| Formula | Symmetry | System | Functional | Remark | Result | measured |
|---|---|---|---|---|---|---|
| Ba2 O6 Ti1 Zr1 | P4/mmm, no. 123 | - | PET-OMAD-S (machine-learned potential) | - | volume 13.6 Å³ per atom | - |
| Ge1 O6 Si2 | C222, no. 21 | - | HSE06@PBE | - | calculated smallest direct gap 6.601 eV | - |
| C2 N3 Zr5 | C2/m, no. 12 | +1.5% uniaxial strain along [100] | LDA | - | density of states within about 0.2 eV of the Fermi level 0.285 states/eV per atom | - |
| Ag3 Cu3 Sn2 | Pm, no. 6 | -3% biaxial strain in the (001) plane | PBEsol | - | longest distance from Cu to its first shell of neighbours 3.103 Å; strain normal to the (001) plane 4.861 % | - |
| As4 Mo4 P1 W1 | Cm, no. 8 | +2.4% biaxial strain in the (001) plane | PBEsol | - | volume 16.0 Å³ per atom | - |
| La1 Na1 O6 Sr1 Te1 | F-43m, no. 216 | - | HSE06 | - | calculated smallest direct gap 5.122 eV | - |
| H1 I1 Se2 Y2 | Pmm2, no. 25 | +3% biaxial strain in the (010) plane, other dimensions held | PBE | - | calculated smallest direct gap 0.518 eV | - |
| ordered Ge₀.₂₅Si₀.₇₅O₂ | P2/m, no. 10 | - | rev-vdW-DF2 | - | calculated band gap 3.74 eV | - |
| K1 La1 Mo1 O4 | P4/nmm, no. 129 | - | HSE06 | - | net moment 0.23 μB per atom | - |
| rock salt ScN | Fm-3m, no. 225 | -3% biaxial strain in the (001) plane, other dimensions held | PET-OMat-S (machine-learned potential) | - | lowest optical phonon at the zone centre (negative if imaginary) 250.8 cm⁻¹ | - |
| O4 Ti1 W1 | Pnc2, no. 30 | - | PBEsol | - | volume 10.7 Å³ per atom | - |
| Ag1 Y1 | Cmcm, no. 63 | - | r2SCAN | - | density 6.636 g/cm³; mean distance to the nearest neighbour 3.021 Å; lattice constant a 3.716 Å; lattice constant b 11.04 Å; lattice constant c 4.798 Å; mean distance from the Y site to its 7 nearest neighbours 3.094 Å | - |
| O2 Pb1 Sn1 | P4mm, no. 99 | -1% uniaxial strain along [001] | PBE+D3 | - | calculated band gap 0.69 eV | - |
| Ga4 Sr1 | I4/mmm, no. 139 | - | PBE | - | density of states within about 0.2 eV of the Fermi level 0.254 states/eV per atom; Drude plasma energy (mean over directions) 4.562 eV; Drude plasma energy (in the basal plane) 5.152 eV; Drude plasma energy (along c) 3.058 eV; resistivity times mean free path, ρλ (mean over directions) 23.34 10⁻¹⁶ Ω m²; resistivity times mean free path, ρλ (in the basal plane) 18.98 10⁻¹⁶ Ω m² | - |
| Li4 Ni3 O8 Ti1 | C2/m, no. 12 | - | PBE+U | - | volume 8.9 Å³ per atom | - |
| Zr2HfSiO8 | Cmmm | - | MACE-MPA-0 (machine-learned potential) | - | energy of formation -3.25 eV per atom | - |
| Nb1 Sb1 Te4 | P-6m2, no. 187 | - | PBE+D3(BJ) | - | lattice constant a 3.678 Å; lattice constant c 14.15 Å; density 7.264 g/cm³; mean distance to the nearest neighbour 2.914 Å; shortest distance from Nb to its first shell of neighbours 2.798 Å; longest distance from Nb to its first shell of neighbours 2.798 Å | - |
| NiCu7 | Cmmm | - | TPSS | doubtful: it includes the strain energy of another functional's geometry | energy of formation 0.01 eV per atom | - |
| CoAuInBi | Pmn21 | +4.5% shear strain between [001] and [010] | MS2 | - | density of states within about 0.2 eV of the Fermi level 0.528 states/eV per atom | - |
| sylvanite AuAgTe₄ | - | -0.75% uniaxial strain along [010] | PBEsol | - | lowest optical phonon at the zone centre (negative if imaginary) 47.92 cm⁻¹ | - |
| HfSSe | C2/m | +1.2% shear strain between [010] and [100] | optB86b-vdW | - | hole mass (harmonic mean over directions) 0.303 m_e | - |
| Co1 Ni1 O6 Ti2 | R3, no. 146 | - | revPBE | - | net moment 0.50 μB per atom | - |
| ordered Zn₀.₅Cd₀.₅O | P4/mmm, no. 123 | - | MACE-MPA-0 (machine-learned potential) | - | volume 12.1 Å³ per atom | - |
| ordered Ge₀.₂₅Si₀.₇₅ | P-6m2, no. 187 | - | PET-OMAD-S (machine-learned potential) | without LO-TO splitting | top optical phonon 489 cm⁻¹ | Ge0.25Si0.75 (diamond-type random alloy, Fd-3m): highest zone-centre phonon = 502 cm⁻¹ (film, 300 K, Raman scattering) |